Simulation summary

Compound	Space group	System	Method	Remark	Result	experimental value
Ni3Sn	No. 139	-	r2SCAN meta-GGA	-	electronic DOS in a window of about ±0.2 eV centered on the Fermi energy 0.613 states/eV per atom; mean magnitude of the group velocity on the Fermi surface 4.133 10⁵ m/s	-
Pd3PtIn4	No. 229	-	DFT (PBEsol)	-	volume 17.2 Å³ per atom	-
BaMgAuAg	R3m	neutral Mg-on-Au antisite, 32-atom cell, from the pure elements	r2SCAN+SOC	doubtful: it includes the strain energy of another functional's geometry	defect formation energy 1.57 eV	-
La2Pt3Zn2	No. 11	neutral La interstitial, supercell size: 28 atoms	BEEF-vdW	-	electronic DOS in a window of about ±0.4 eV centered on the Fermi energy 0.540 states/eV per atom	-
In2S3	No. 70	neutral In monovacancy (site 1 of 2), supercell size: 40 atoms	r2SCAN meta-GGA	-	computed widest band gap in the vicinity of the Fermi level 0.568 eV; computed energy gap between occupied and unoccupied states 0.151 eV	undoped In2S3 (beta, tetragonal, I41/amd): band gap 2.0 eV (single crystal, optical absorption)
NbCl4	No. 12	-	HSE06+D3(BJ)	doubtful: it includes the strain energy of another functional's geometry	ΔE_f -1.43 eV per atom	formation enthalpy -694.5 kJ/mol (298 K)
Ba2GaSe	No. 63	-	DFT (PBEsol)	-	volume 35.5 Å³ per atom	-
Pt2In3 (0001) surface	No. 164	16.6-Å-thick slab	DFT (PBEsol)	doubtful	electron work function 4.15 eV	-